Calculated properties

Task: estimate the PET-OMAD-S (machine-learned potential) result for Na2CsBN2 [I4/mmm] (remark: without LO-TO splitting).
Answer: highest zone-center phonon 1612 cm-1

Task: estimate the PET-OMat-S (machine-learned potential) result for ordered Ga0.2Al0.8N [Immm] (remark: without LO-TO splitting).
Answer: highest zone-center phonon 756 cm-1

Q: What does HSE give for Ga2Cu2ScCa [P-3m1] (remark: without LO-TO splitting)?
A: The highest zone-center phonon is 246 cm-1.

Task: estimate the GGA-PBEsol result for Rh2Nb [P63/mmc] (remark: without LO-TO splitting).
Answer: highest zone-center phonon 231 cm-1

Task: estimate the optB88-vdW result for rock-salt ScN [Fm-3m] (+3% biaxial strain in the (110) plane) (remark: without LO-TO splitting).
Answer: highest zone-center phonon 260 cm-1
In experiments on ScN (Fm-3m), the highest zone-centre phonon is 340.7 cm⁻¹ (film, spectroscopic ellipsometry).

Q: What does BEEF-vdW give for ordered RbBr0.5I0.5 [R-3m] (remark: without LO-TO splitting)?
A: The highest zone-center phonon is 83 cm-1.

Q: What does GGA-PBEsol give for NiHfGe2 [P4/nmm] (remark: without LO-TO splitting)?
A: The highest zone-center phonon is 268 cm-1.

Task: estimate the GGA-PBEsol result for CaNa2GeCl6 [R3] (-2.25% (0001) biaxial strain) (remark: without LO-TO splitting).
Answer: highest zone-center phonon 244 cm-1